Simulation summary

- C6H10S6 (space group No. 5), under an applied pressure of 6 GPa: TASK calculated smallest direct gap 1.777 eV
- C5H5BO4 (space group No. 14): evGW0@r2SCAN calculated smallest direct gap 5.646 eV
- alpha-cristobalite germanium(IV) oxide (space group No. 92): DFT (LDA) calculated smallest direct gap 3.483 eV [experiment: GeO2 (rutile, P42/mnm): band gap 4.68 eV (10 K, optical absorption)]
- SnGe2SiO8 (space group No. 65), under uniaxial strain of -1.6% in the [010] direction: DFT (LDA) calculated smallest direct gap 1.884 eV
- KPH (space group No. 1), under uniaxial strain of +3% in the [100] direction: DFT-PBEsol calculated smallest direct gap 1.976 eV
- Zn2In2N2SO (space group No. 6): hybrid DFT (HSE06) calculated smallest direct gap 1.065 eV, hole mass (harmonic mean over directions) 0.390 m_e
- CaTiGe2O7 (space group No. 5), under biaxial strain of -1% in the (001) plane: vdW-DF-C09 calculated smallest direct gap 3.316 eV
- Ba3RhC3N3 (space group P63/m), +1.6% uniaxial strain along [11-20]: HSEsol calculated smallest direct gap 1.537 eV
- Sr2ScAuO6 (space group No. 225), under an applied pressure of 9 GPa: PBEsol0 calculated smallest direct gap 4.203 eV
- AgPb2GaS4 (space group Pmn21): DFT-PBEsol calculated smallest direct gap 1.153 eV
- BIT (space group No. 139), under an applied pressure of 7.5 GPa: DFT-PBEsol calculated smallest direct gap 2.479 eV
- GeSi2 (space group P-3m1): GFN1-xTB (tight binding) calculated smallest direct gap 0.832 eV
- rubidium hexafluoroscandate (space group No. 225): DFT (LDA) calculated smallest direct gap 6.271 eV
- C2HgN2Se2 (space group No. 12), lattice parameters set to C2HgN2S2 values: r2SCAN+D3(BJ) calculated smallest direct gap 2.388 eV
- Al4CN2S (space group No. 121): DFT (r2SCAN) calculated smallest direct gap 1.412 eV
- CdMgS2 (space group No. 122), lattice parameters set to PbMgS2 values: MN15 calculated smallest direct gap 3.675 eV
- YGaB2O6 (space group No. 148): hybrid DFT (HSE06) calculated smallest direct gap 7.192 eV
- In2GaAlSb2As2 (space group No. 8), +1.6% strain along [001], no Poisson relaxation: DFT (r2SCAN) calculated smallest direct gap 0.204 eV
- chalcostibite copper antimony disulphide: TASK calculated smallest direct gap 1.389 eV [experiment: smallest direct gap 1.41 eV (orthorhombic chalcostibite, powder, UV-VIS-NIR diffuse reflectance)]
- SrN6 (space group No. 11), +1.5% strain along [100], no Poisson relaxation: PBEsol+D3(BJ) calculated smallest direct gap 3.834 eV
- Ba2Au4Sn2SeS5Te2 (space group P1), on the lattice of Ba2Ag4Sn2SeS5Te2: hybrid DFT (HSE06) calculated smallest direct gap 0.913 eV
- C18H8N4O2 (space group C2/m), at 4 GPa: DSH calculated smallest direct gap 3.065 eV
- K4Sn4As2SbP (space group No. 8): hybrid DFT (HSE06) calculated smallest direct gap 0.890 eV
- dibismuth tritelluride (space group No. 164), under biaxial strain of +1% in the (0001) plane: HSE06+D3 calculated smallest direct gap 1.024 eV, hole mass (harmonic mean over directions) 0.430 m_e, energy relative to the unstrained cell 1.495 meV/atom, mean in-plane stress, positive in tension 0.657 GPa [experiment: unstrained Bi2Te3 (R-3m): smallest direct gap 0.18 eV, hole mass 0.21 m_e (300 K)]